Calculated properties

Ge2 N8 Si1 Sn3 (space group C2, #5) / PBEsol / crystallographic density Dx: 5.996 g cm⁻³ / avg. NN distance rNN: 1.846 Å / unit-cell edge length a: 9.939 Å / b: 7.075 Å / c-axis lattice parameter: 6.945 Å / cell angle beta (conventional cell): 133.3 °
Ba2 H6 Pt1 (110) surface (space group Cmce, #64), 10.9 Å film / HSE06 / ionization energy: 4.31 eV
Cd3 Hg2 S4 Se1 (space group Cm, #8), neutral native S interstitial, 30-atom cell / PBE / displacement d_max of the most displaced host atom: 1.529 Å
WC-type TaC (space group P6̄m2, #187) / PBE / density of states within about 0.4 eV of the Fermi energy: 0.735 states/eV per atom
Nb1 Se1 Te1 (space group P6₃mc, #186), nanosheet, 1 layer / LDA (remark: doubtful) / vacuum work function: 5.32 eV
Pb1 Se1 (space group Cmcm, #63), nanosheet, 3 layers / rev-vdW-DF2 / cleavage energy Ecl: 0.44 J/m2
Ge1 Sb4 Sn1 Te8 (space group P2/m, #10) / r2SCAN / crystallographic density Dx: 6.557 g cm⁻³ / avg. NN distance rNN: 2.949 Å / c-axis lattice parameter: 13.41 Å / cell angle beta (conventional cell): 101.3 ° / avg. distance from Ge to its 6 NNs: 2.990 Å / avg. distance from Sn to its 6 NNs: 3.064 Å
double perovskite Cs₂AgInF₆ / PBEsol / V/N: 18.3 Å³/atom
S1 Se7 Ti1 Zr3 (space group P3m1, #156), neutral vacant Zr site (site 2 of 3), 36-atom cell, from the pure elements / PBE+D3(BJ) / formation enthalpy: 7.33 eV
C2 Si1 W1 (space group P3m1, #156), neutral Si antisite on the W site (site 2 of 2), under -0.5% of biaxial strain in the (0001) plane (on the ordered crystal's own axes), 32-atom cell / PBEsol / mean radial shift ⟨Δr⟩ of the defect's first neighbours (negative if inward): -0.140 Å / displacement d_max of the most displaced host atom: 0.325 Å
Ti₂AlC MAX phase (112̄0) surface (space group P6₃/mmc, #194), 7.6 Å film / optB88-vdW / density of states within about 0.2 eV of the Fermi energy: 0.789 states/eV per atom
Ge1 Sc2 Se1 Te3 (space group Imm2, #44) / MACE-MPA-0 (machine-learned potential) / ΔEf: -0.91 eV/atom
Fe1 Ni3 O4 (space group Pm3̄m, #221) / PBE (remark: not the ground state) / V/N: 9.6 Å³/atom
zabuyelite (Li₂CO₃), (001) slab, 11.2 Å film / PBEsol / ionization energy: 6.11 eV
Cd1 Se2 Zn1 (112̄0) surface (space group P3m1, #156), 6.2 Å film / LDA / EA: 4.20 eV
Sn2GeSeTe2 (space group P3m1) / PBE / hole conductivity effective mass (directional harmonic mean): 0.148 m_0
B1 Cu1 S2 (110) surface (space group I4̄2d, #122), 3.6 Å film / LDA / ionization energy: 6.00 eV
C2 Nb1 Ta1 (space group P3̄m1, #164), neutral N interstitial, 32-atom cell / PBEsol / density of states within about 0.4 eV of the Fermi energy: 0.262 states/eV per atom
Cs2HfF6 (space group P-3m1) / PET-MAD-S 1.6 (machine-learned potential) / V/N: 19.3 Å³/atom [lab value: volume = 19.65 Å³/atom (diffraction)]
SbGaSe2Te (space group R3m), sheet, 1 layer / PBE+D3(BJ) (remark: doubtful) / EA: 4.29 eV
Ge3 Si1 (space group P3m1, #156), Al dopant on a Si site (site 1 of 2), 1 in 8 / rSCAN (remark: doubtful: it includes the strain energy of another functional's geometry) / substitution energy E_sub: 0.23 eV
In4 Ni1 (110) surface (space group Ccce, #68), 10.9 Å film / r2SCAN / density of states within about 0.2 eV of the Fermi energy: 0.511 states/eV per atom
As2 Ni4 Zr1 (space group P4₂/mnm, #136), Al dopant on a Ni site, 6.25% Al / BLYP / density of states within about 0.4 eV of the Fermi energy: 0.658 states/eV per atom
Au1 Ni1 Sn1 (001) surface (space group I4/mmm, #139), 6.3 Å film / PET-OMat-S (machine-learned potential) / specific surface energy: 0.53 J/m2